DFT results

When MnFe$_{2}$Sn$_{2}$O$_{7}$(OH)$_{3}$ in Pmn2$_{1}$, No. 31 is calculated with r2SCAN+U, the maximum local magnetic moment is 3.91 μB, the J$_{s}$ is 0.00 T and the E(lowest non-FM order) − E(FM) is -77.6 meV per magnetic atom. We ran DFT (r2SCAN) on MnIr$_{3}$C (manganese iridium carbide) in Pm$\bar{3}$m, No. 221 and found that its maximum local magnetic moment is 4.32 μB, its J$_{s}$ is 0.00 T, its spin polarization ratio at the Fermi energy (absolute value) is 0.0 % and its E(lowest non-FM order) − E(FM) is -26.5 meV per magnetic atom. When Cu$_{3}$Mo$_{2}$Cl$_{9}$ (copper molybdenum chloride) in R32, No. 155 is calculated with r2SCAN+rVV10, the maximum local magnetic moment is 1.68 μB, the J$_{s}$ is 0.00 T and the E(lowest non-FM order) − E(FM) is -121 meV per magnetic atom. When Ce$_{2}$IrIn$_{8}$ intermetallic in P4/mmm, No. 123 is calculated with DFT (PBE), the maximum local magnetic moment is 0.75 μB, the J$_{s}$ is 0.00 T, the spin polarization ratio at the Fermi energy (absolute value) is 0.0 % and the E(lowest non-FM order) − E(FM) is -3 meV per magnetic atom. We ran r2SCAN+U on Mn2VO5 in P-1 and found that its maximum local magnetic moment is 4.04 μB, its J$_{s}$ is 1.23 T and its E(lowest non-FM order) − E(FM) is 3.8 meV per magnetic atom. We ran r2SCAN+U on LiMnFeF6 in R3 and found that its maximum local magnetic moment is 4.17 μB, its J$_{s}$ is 0.00 T and its E(lowest non-FM order) − E(FM) is -98 meV per magnetic atom. We ran DFT (r2SCAN) on PrMn$_{2}$As$_{3}$O$_{12}$ in P3, No. 143 (remark: 4f moments left out; the magnetic order is undecided) and found that its maximum local magnetic moment is 4.23 μB, its J$_{s}$ is 0.00 T and its E(lowest non-FM order) − E(FM) is -14 meV per magnetic atom. When LiNi2MnO6 in C2 is calculated with r2SCAN+U, the maximum local magnetic moment is 2.59 μB, the J$_{s}$ is 0.00 T and the E(lowest non-FM order) − E(FM) is -12 meV per magnetic atom. We ran DFT (r2SCAN) on Mn$_{2}$Co$_{2}$PdSb (manganese cobalt palladium antimonide) in P$\bar{3}$m1, No. 164 and found that its maximum local magnetic moment is 3.83 μB, its J$_{s}$ is 1.52 T, its spin polarization ratio at the Fermi energy (absolute value) is 100 % and its E(lowest non-FM order) − E(FM) is 74 meV per magnetic atom. We ran DFT (r2SCAN) on Gd$_{2}$MgAl$_{2}$ intermetallic in P4/mbm, No. 127 and found that its maximum local magnetic moment is 7.26 μB, its J$_{s}$ is 0.00 T, its spin polarization ratio at the Fermi energy (absolute value) is 0.0 % and its E(lowest non-FM order) − E(FM) is -32 meV per magnetic atom. When lithium manganese(III) oxide in P2$_{1}$/c, No. 14 is calculated with DFT (PBEsol), the maximum local magnetic moment is 3.08 μB, the J$_{s}$ is 0.00 T and the E(lowest non-FM order) − E(FM) is -85 meV per magnetic atom. Experiment gives LiMnO2 (Pmmn) an ordered moment of 3.69 μB (for Mn, at 11 K, by neutron diffraction, on a powder). We ran DFT (r2SCAN) on chromium orthovanadate-III and found that its maximum local magnetic moment is 2.34 μB, its J$_{s}$ is 0.00 T and its E(lowest non-FM order) − E(FM) is -16 meV per magnetic atom. In the lab, it shows an ordered moment of 2.1 μB (CrVO4 type, for Cr, neutron diffraction). When Na$_{3}$Co$_{2}$O$_{5}$ (sodium cobalt oxide) in C2, No. 5 is calculated with r2SCAN+U, the maximum local magnetic moment is 0.80 μB, the J$_{s}$ is 0.00 T and the E(lowest non-FM order) − E(FM) is -2 meV per magnetic atom. When Li$_{3}$Fe$_{2}$As$_{3}$O$_{8}$ in Pm, No. 6 is calculated with r2SCAN+U, the maximum local magnetic moment is 3.42 μB, the J$_{s}$ is 0.00 T and the E(lowest non-FM order) − E(FM) is -10 meV per magnetic atom. We ran r2SCAN+U on AgNiMn$_{3}$O$_{8}$ (silver nickel manganese oxide) in R$\bar{3}$m, No. 166 and found that its maximum local magnetic moment is 2.70 μB, its J$_{s}$ is 0.73 T, its spin polarization ratio at the Fermi energy (absolute value) is 100 % and its E(lowest non-FM order) − E(FM) is 7 meV per magnetic atom. When Mn$_{2}$Co$_{3}$ intermetallic in I4/mmm, No. 139 is calculated with DFT (r2SCAN), the maximum local magnetic moment is 3.30 μB, the J$_{s}$ is 2.32 T, the spin polarization ratio at the Fermi energy (absolute value) is 11 % and the E(lowest non-FM order) − E(FM) is 150 meV per magnetic atom. When Cs$_{5}$BiCrO$_{3}$ (cesium bismuth chromium oxide) in Cmcm, No. 63 is calculated with DFT (r2SCAN), the maximum local magnetic moment is 1.37 μB, the J$_{s}$ is 0.00 T and the E(lowest non-FM order) − E(FM) is -94 meV per magnetic atom. We ran r2SCAN+U on RbNiCrF$_{6}$ (rubidium nickel chromium fluoride) in F$\bar{4}$3m, No. 216 and found that its maximum local magnetic moment is 2.46 μB, its J$_{s}$ is 0.47 T and its E(lowest non-FM order) − E(FM) is 12 meV per magnetic atom. We ran DFT (r2SCAN) on ScTiCu$_{3}$Al intermetallic in R3m, No. 160 and found that its maximum local magnetic moment is 1.20 μB, its J$_{s}$ is 0.00 T, its spin polarization ratio at the Fermi energy (absolute value) is 0.0 % and its E(lowest non-FM order) − E(FM) is -1 meV per magnetic atom. We ran r2SCAN+U+rVV10 on KFe2F6 in P-31c and found that its maximum local magnetic moment is 4.07 μB, its J$_{s}$ is 0.00 T and its E(lowest non-FM order) − E(FM) is -1 meV per magnetic atom. We ran DFT (r2SCAN) on MnFeCo in Pnma and found that its maximum local magnetic moment is 3.42 μB, its J$_{s}$ is 2.53 T, its spin polarization ratio at the Fermi energy (absolute value) is 52 % and its E(lowest non-FM order) − E(FM) is 25 meV per magnetic atom. We ran r2SCAN+U on manaksite (KNaMnSi$_{4}$O$_{10}$) and found that its maximum local magnetic moment is 4.16 μB, its J$_{s}$ is 0.00 T and its E(lowest non-FM order) − E(FM) is -1 meV per magnetic atom. When ordered BaCrSe$_{1.5}$S$_{0.5}$ in Pm, No. 6 is calculated with DFT (PBE), the maximum local magnetic moment is 2.96 μB, the J$_{s}$ is 0.00 T and the E(lowest non-FM order) − E(FM) is -294 meV per magnetic atom. When Nb$_{2}$Mn$_{4}$FeB$_{2}$ (niobium manganese iron boride) in Pmmn, No. 59 is calculated with DFT (r2SCAN), the maximum local magnetic moment is 3.84 μB, the J$_{s}$ is 0.00 T, the spin polarization ratio at the Fermi energy (absolute value) is 0.0 % and the E(lowest non-FM order) − E(FM) is -187.5 meV per magnetic atom. When SrCu$_{2}$ZnO$_{4}$ (strontium copper zinc oxide) in I4mm, No. 107 is calculated with DFT (r2SCAN), the maximum local magnetic moment is 0.49 μB, the J$_{s}$ is 0.00 T and the E(lowest non-FM order) − E(FM) is -49 meV per magnetic atom. When BeUN$_{2}$ (beryllium uranium nitride) in Cmcm, No. 63 is calculated with DFT (r2SCAN), the maximum local magnetic moment is 1.47 μB, the J$_{s}$ is 0.00 T, the spin polarization ratio at the Fermi energy (absolute value) is 0.0 % and the E(lowest non-FM order) − E(FM) is -20 meV per magnetic atom. When LiCa$_{4}$As$_{2}$Te in I4/mcm, No. 140 is calculated with DFT (PBE), the maximum local magnetic moment is 0.04 μB, the J$_{s}$ is 0.05 T, the spin polarization ratio at the Fermi energy (absolute value) is 47 % and the E(lowest non-FM order) − E(FM) is 15 meV per magnetic atom. We ran DFT (r2SCAN) on SrMnP$_{2}$ (strontium manganese phosphide) in Amm2, No. 38 and found that its maximum local magnetic moment is 3.69 μB, its J$_{s}$ is 0.00 T and its E(lowest non-FM order) − E(FM) is -525 meV per magnetic atom. We ran DFT (r2SCAN) on SrCuSi$_{2}$O$_{6}$ in I4/m, No. 87 and found that its maximum local magnetic moment is 0.68 μB, its J$_{s}$ is 0.00 T and its E(lowest non-FM order) − E(FM) is -6 meV per magnetic atom. We ran r2SCAN+U on Ba2CrRuO6 in P-3m1 and found that its maximum local magnetic moment is 2.14 μB, its J$_{s}$ is 0.00 T and its E(lowest non-FM order) − E(FM) is -241 meV per magnetic atom. When CaMn$_{2}$PdO$_{6}$ (calcium manganese palladium oxide) in Cmmm, No. 65 is calculated with r2SCAN+U, the maximum local magnetic moment is 2.73 μB, the J$_{s}$ is 0.00 T and the E(lowest non-FM order) − E(FM) is -1.3 meV per magnetic atom. We ran hybrid DFT (HSE06) on TlPdCl3 in Cmcm and found that its maximum local magnetic moment is 1.25 μB, its J$_{s}$ is 0.00 T and its E(lowest non-FM order) − E(FM) is -256 meV per magnetic atom.